{"formula": "C11b AlCr2", "sg": "I4/mmm, No. 139", "xc": "hybrid DFT (HSE06)", "volume [Å3/atom]": 12.2}
{"formula": "TiNiCuAl", "sg": "F-43m", "case": "+1% biaxial strain in the (001) plane", "xc": "r2SCAN+rVV10", "volume [Å3/atom]": 12.9}
{"formula": "GaIn2F5", "sg": "I4mm, No. 107", "case": "-1% uniaxial strain along [110]", "xc": "r2SCAN+rVV10", "volume [Å3/atom]": 18.9}
{"formula": "La2AsTe", "sg": "R-3m, No. 166", "case": "+1% biaxial strain in the (11-20) plane", "xc": "DFT (PBEsol)", "volume [Å3/atom]": 30.9}
{"formula": "Ga3Rh2Ir", "sg": "P4/mmm, No. 123", "xc": "hybrid DFT (HSE06)", "volume [Å3/atom]": 13.6}
{"formula": "Al4La3Ge2", "sg": "P-62m, No. 189", "xc": "DFT-LDA", "volume [Å3/atom]": 22.0}
{"formula": "Pb2FeWO6", "sg": "Fm-3m", "xc": "PET-OMat-S (machine-learned potential)", "volume [Å3/atom]": 13.5}
{"formula": "monoclinic indium orthotantalate", "xc": "DFT (r2SCAN)", "volume [Å3/atom]": 12.2, "experiment": "volume = 11.98 Å³/atom (diffraction)"}
{"formula": "InMgI2Cl", "sg": "P4/mmm, No. 123", "xc": "hybrid DFT (HSE06)", "volume [Å3/atom]": 33.3}
{"formula": "V6N", "sg": "P-31m, No. 162", "xc": "MACE-MPA-0 (machine-learned potential)", "volume [Å3/atom]": 12.5}
{"formula": "Ag3PtTa2", "sg": "R-3m, No. 166", "xc": "EAM (force field)", "volume [Å3/atom]": 17.3}
{"formula": "MoWC2", "sg": "Pmm2, No. 25", "xc": "MACE-MPA-0 (machine-learned potential)", "volume [Å3/atom]": 10.3}